## HfN3W (Pnma, orthorhombic)
PBEsol results
theoretical density: 12.44 g/cm³
ΔE vs. competing phases: 165 meV per atom
D(EF): 0.36 per eV per atom

## CuFeHf2O6 (P21/c, monoclinic)
r2SCAN+U results
theoretical density: 7.77 g/cm³
ΔE vs. competing phases: 49 meV per atom

## AlInO4Sn (C2/m, monoclinic)
r2SCAN results
formation energy from the elements: -2.2 eV/atom

## CoLaO3 (P-1, triclinic)
r2SCANh results
total magnetic moment per atom: 0.4 Bohr magnetons per atom
measured: CoLaO3 (phase not stated): saturation moment per atom 0.14 μB (epitaxial film under tensile strain)

## N5NbWZr (P4/mmm, tetragonal)
r2SCAN results
total magnetic moment per atom: 0.0 Bohr magnetons per atom

## BPdSc (Cmmm, orthorhombic)
r2SCAN results
bulk modulus B: 160 GPa

## HfCr9 (P4/mmm)
r2SCAN+rVV10 results
maximum local magnetic moment: 2.56 Bohr magnetons
μ0M: 0.16 T
absolute DOS spin polarization at EF: 51 %

## Ba2S5Y2 (P-1, triclinic)
r2SCAN results
theoretical density: 3.86 g/cm³
ΔE vs. competing phases: 114 meV per atom
cohesion energy: 5.37 eV/atom

## Co6NiPd (Fm-3m, cubic)
r2SCAN results
theoretical density: 9.45 g/cm³
ΔE vs. competing phases: 60 meV per atom
cohesion energy: 4.59 eV/atom
D(EF): 0.75 per eV per atom

## Ba9TiTa8O27 (P4/mmm)
r2SCAN results
theoretical density: 8.56 g/cm³
ΔE vs. competing phases: 28 meV per atom
cohesion energy: 6.82 eV/atom
D(EF): 0.23 per eV per atom

## BaCl2F7 (P1), (1-10) surface
r2SCAN results
surface energy γ: 0.2 J/m²

## PtTiF7 (I4/mmm)
r2SCAN+rVV10 results
theoretical density: 5.18 g/cm³
ΔE vs. competing phases: 236 meV per atom
cohesion energy: 4.32 eV/atom

## K2Mg2O6Te (C2/m, monoclinic)
r2SCAN results
shear modulus μ: 47 GPa
Young's modulus (Y): 118 GPa

## Bi2CrS6Sb (P21/m, monoclinic)
r2SCAN results
remark: the magnetic order is undecided
maximum local magnetic moment: 2.79 Bohr magnetons
μ0M: 0.15 T
min(E_non-FM) − EFM: 0.0 meV per magnetic atom

## AlBe4NO4 (R-3m, rhombohedral)
r2SCAN results
bulk modulus B: 229 GPa

## AlIrMn (1 0 1) surface (I4/mmm, tetragonal)
r2SCAN results
surface energy γ: 2.1 J/m²

## La2Cu2O5 (Pnma)
r2SCAN+U results
bulk modulus B: 109 GPa

## Cu2FeS3 (Imm2, orthorhombic)
r2SCAN results
maximum local magnetic moment: 3.33 Bohr magnetons
μ0M: 0.00 T
absolute DOS spin polarization at EF: 0.00 %
min(E_non-FM) − EFM: -39 meV per magnetic atom

## AsO4W (P1, triclinic)
r2SCAN+rVV10 results
theoretical density: 5.95 g/cm³
ΔE vs. competing phases: 41 meV per atom
cohesion energy: 5.68 eV/atom

## TaFe2 (P63/mmc)
PBEsol results
bulk modulus B: 259 GPa

## O3Sc2 (R-3c, rhombohedral), spin-unpolarized
r2SCAN results
volume: 12 Å³/atom
measured: O3Sc2 (Ia-3): volume 11.89 Å³/atom (296 K, diffraction)

## OZr3 (20-23) surface (P6222, hexagonal)
r2SCAN results
work function φ: 3.0 eV

## Bi2Cu4O (P-1, triclinic)
r2SCAN+rVV10 results
formation energy from the elements: -0.2 eV/atom

## Cu2MnNaO12Tc4 (Immm, orthorhombic)
r2SCAN+U+rVV10, by a search for non-collinear orders results
net moment μ_net with unconstrained spin directions: 3.54 μB per formula unit